Simulation summary

When Li2HfMoO6 (R3) (+0.8% biaxial strain in the (0001) plane) is calculated with PET-OMat-S (machine-learned potential), the volume is 11.7 Å³/atom.

When LaLuO3 (P-3m1) is calculated with MACE-MPA-0 (machine-learned potential) (remark: without LO-TO splitting), the highest zone-center phonon is 538 cm-1.

We ran DFT (PBE) on CaFe4Al8 (Fmm2) and found that its volume is 14.7 Å³/atom.

When CuAu-ordered GaAs0.5Sb0.5 is calculated with PET-MAD-S 1.6+D3(BJ) (machine-learned potential), the formation energy is -0.30 eV/atom.

We ran vdW-DF-cx on h-BN (P63/mmc) (-1.2% biaxial strain in the (0001) plane) and found that its energy relative to the unstrained cell is 9.401 meV/atom and its mean in-plane stress, positive in tension is -14.91 GPa.

We ran Stillinger-Weber (force field) on a nanosheet of MoS2 (remark: without LO-TO splitting) and found that its highest zone-center phonon is 506 cm-1.

When Li4Sc5Cr2 (Pbam) is calculated with DFT (PBE), the lattice constant a is 7.703 Å, the lattice constant b is 18.17 Å and the lattice constant c is 3.217 Å.

We ran GFN1-xTB (tight binding) on WNbS2Se2 (P-6m2) and found that its lowest optical phonon at the zone centre (negative if imaginary) is 15.37 cm⁻¹.

When Ag3Cu3Ga2 (P-6m2) is calculated with MACE-MPA-0 (machine-learned potential), the formation energy is 0.01 eV/atom.

When ordered Si0.5Ge0.5 (Imm2) (-0.8% uniaxial strain along [100]) is calculated with GFN1-xTB (tight binding), the energy relative to the unstrained cell is 0.498 meV/atom and the uniaxial stress, positive in tension is -0.870 GPa.

We ran SevenNet-l3i5 (machine-learned potential) on hcp Nb and found that its energy relative to the bcc structure is 100.3 meV/atom.

We ran DFT (r2SCAN) on Ir5Sn7 (I4mm) and found that its volume is 19.9 Å³/atom.

When LaThW2B8 (Amm2) (+1.5% biaxial strain in the (001) plane) is calculated with DFT (PBEsol), the volume is 11.5 Å³/atom.

When GaAl3In2N6 (P3m1) is calculated with DFT (PBE), the electron effective mass is 0.18 m_e.

When fcc Al is calculated with PBE+D3(BJ), the density of states within about 0.2 eV of the Fermi level is 0.391 states/eV per atom, the shear modulus (Hill average) is 38.34 GPa, the Young's modulus (Hill average) is 100.4 GPa, the elastic constant C11 is 130.2 GPa, the elastic constant C12 is 66.79 GPa and the elastic constant C44 is 43.53 GPa. In experiments on it, the shear modulus is 26 GPa (fcc), the Young's modulus is 70 GPa (thin rod), the C11 is 106.75 GPa (single crystal, 298 K), the C12 is 60.41 GPa (single crystal, 298 K) and the C44 is 28.5 GPa (single crystal, 293 K, ultrasonic).

When ordered GaP0.625As0.375 (Pm) is calculated with GFN1-xTB (tight binding), the volume is 23.0 Å³/atom.

When PbHgF3 (R3c) (on the lattice of CaHgF3) is calculated with DFT (PBE), the density of states within about 0.2 eV of the Fermi level is 0.398 states/eV per atom.

We ran revPBE on FePd3 (P4/mmm) (remark: not the ground state) and found that its density of states within about 0.2 eV of the Fermi level is 0.746 states/eV per atom, its mean Fermi velocity is 4.731 10⁵ m/s, its spin polarisation near the Fermi level is -40.87 % and its largest spin moment on one atom is 3.022 μB. In the lab, FePd3 (Pm-3m) shows an ordered moment of 3 μB (for Fe, neutron diffraction).

When rock salt AlN is calculated with MEAM (force field), the energy relative to the wurtzite structure is 66.22 meV/atom.

We ran DFT (PBE) on WCS (C2/m) (at 7.5 GPa) and found that its volume is 11.6 Å³/atom.

When ordered Hf0.5Ti0.5N (Pmmn) is calculated with DFT (PBE), the elastic Debye temperature is 575.4 K.

We ran DFT (r2SCAN) on TiNbO4 (I-4m2) and found that its density is 4.569 g/cm³, its mean distance to the nearest neighbour is 1.997 Å, its lattice constant a is 3.906 Å, its lattice constant c is 9.757 Å and its shortest distance from Nb to another atom is 1.995 Å.

When ordered LiTa0.5Nb0.5S3 (R-3) (-1% uniaxial strain along [0001]) is calculated with DFT (PBEsol), the density of states within about 0.2 eV of the Fermi level is 0.059 states/eV per atom, the energy relative to the unstrained cell is 0.612 meV/atom and the uniaxial stress, positive in tension is -0.952 GPa.

When a nanosheet of In2Te3 (on the lattice of Sb2Te3) is calculated with DFT (PBE), the electron effective mass is 0.17 m_e.

We ran DFT (PBE) on Cu2MnSnTe4 (I-42m) and found that its calculated band gap is 0.00 eV.

When a sheet of ZrS2 (on the lattice of SnS2) is calculated with MS2, the electron affinity is 5.28 eV.

When CrAl5 (P6322) is calculated with MACE-MPA-0 (machine-learned potential), the shear modulus (Hill average) is 50.75 GPa, the Young's modulus (Hill average) is 127.2 GPa, the elastic constant C11 is 153.1 GPa, the elastic constant C12 is 60.86 GPa, the elastic constant C13 is 46.89 GPa and the elastic constant C33 is 157.5 GPa.

We ran DFT (PBEsol) on Pb2SnTiO6 (Fm-3m) (-2.25% biaxial strain in the (001) plane) and found that its density is 9.046 g/cm³, its mean distance to the nearest neighbour is 2.103 Å, its shortest distance from Pb to its first shell of neighbours is 2.762 Å, its longest distance from Pb to its first shell of neighbours is 2.822 Å and its strain normal to the (001) plane is 1.900 %.

When CoCu2Al2 (R3m) is calculated with SevenNet-l3i5 (machine-learned potential), the bulk modulus is 170 GPa.

When Hf2ZrSe6 (P-3m1) (+1.6% biaxial strain in the (0001) plane) is calculated with GW (G₀W₀@PBEsol), the calculated smallest direct gap is 1.683 eV.

We ran AM05 on NbSiC2 (P3m1) and found that its volume is 12.2 Å³/atom.

When ordered Ba0.5Sr0.5TiO3 (Cm) (-1% biaxial strain in the (001) plane) is calculated with rigid-ion Morse (force field) (remark: doubtful), the volume is 12.3 Å³/atom.